Compound; Symmetry; Case; Method; Remark; Result; experiment
LiCaAlF6 (11-20); P312, #149; t_film = 5.0 Å; PBE0@PBE; -; electron affinity 1.43 eV; -
In3Al3P5As; P3m1, #156; As_i^0, vs. pure elements, 36 atoms/cell; DFT (PBEsol); -; formation energy 2.40 eV; -
PbSn4Se5; I4/mmm; (100) surface, 6.3 Å film; PET-OMat-S (machine-learned potential); -; surface energy 0.45 J/m2; -
WGeSi; I4mm; (100) surface, 8.2 Å film; revPBE; -; work function 4.72 eV; -
LaZn3Si2; P6/mmm; -; PET-OMat-S (machine-learned potential); -; volume 18.6 Å³/atom; -
LiMgPdHg (110); F-43m, #216; t_film = 6.9 Å; PET-OMat-S (machine-learned potential); -; surface energy 0.78 J/m2; -
ZrPI; -; Te_I in a sheet, x_Te = 6.25%; r²SCAN+rVV10; doubtful; work function 6.67 eV; -
SnSi5; P3m1; (11-20) surface, 4.0 Å film, hydrogen-capped; DFT (PBE); -; ionization energy 5.11 eV; -
InGaAsSb (11-20); P3m1, #156; t_film = 4.3 Å; PBE+D3; doubtful: it includes the strain energy of another functional's geometry; surface energy 0.40 J/m2; -
TaGeSi; P3212, #153; -; DFT (PBEsol); -; density of states within about 0.2 eV of the Fermi level 0.356 states/eV per atom; -
C54 TiSi2 (001); Fddd, #70; t_film = 8.5 Å; DFT (r2SCAN); -; surface energy 2.04 J/m2; -
NiSi; Pmmn; (100) surface, 8.8 Å film; DFT (r2SCAN); -; surface energy 1.63 J/m2; -
MgBi (11-20); P-6m2, #187; t_film = 3.6 Å; DFT (PBEsol); -; calculated band gap 0.00 eV; -
Y2OTe2 (11-20); P-6m2, #187; t_film = 8.0 Å; DFT (PBE); -; surface energy 0.22 J/m2; -
beta-GaS; -; -; DFT (LDA); -; volume 20.9 Å³/atom; volume = 21.57 Å³/atom (diffraction)
ScAl5N6; Cm, #8; Si_N (site 5 of 6), 1 out of 18; revTPSS; -; "net spin moment of the cell 1 μB; largest spin moment on one atom 0.203 μB"; -
HfSnSi2O8; P1, #1; -; r²SCAN+rVV10; -; mean electron effective mass 0.88 m_e; -
W2Mo2S3Se5; P3m1, #156; S_Mo^0 (next to 6 Se), vs. pure elements, 36 atoms/cell; rev-vdW-DF2; doubtful: it includes the strain energy of another functional's geometry; formation energy 4.78 eV; -
chalcopyrite CdSnP2 (110); -; t_film = 4.2 Å; DFT (r2SCAN); -; electron affinity 4.16 eV; CdSnP2 (chalcopyrite, I-42d): electron affinity = 4.41 eV
Cd3ZnTe2Se2; Amm2, #38; -; AM05; -; volume 29.6 Å³/atom; -
AgAlCl4; C2/m, #12; 2D slab, thickness of 2 layers; DFT (LDA); -; ionization energy 6.61 eV; -
Be2MgZn2O5; Cm, #8; -; HSE06@PBE; -; calculated band gap 4.17 eV; -
post-perovskite MgGeO3; Cmcm; -; DFT (PBEsol); -; "lattice constant a 2.820 Å; lattice constant b 9.364 Å; lattice constant c 6.940 Å"; -
AlBN2; Amm2; -; DFT (LDA); doubtful: the cell and its end members may not have kept one structure; energy of mixing from BN and AlN in the P-6m2 structure 208.6 meV/atom; -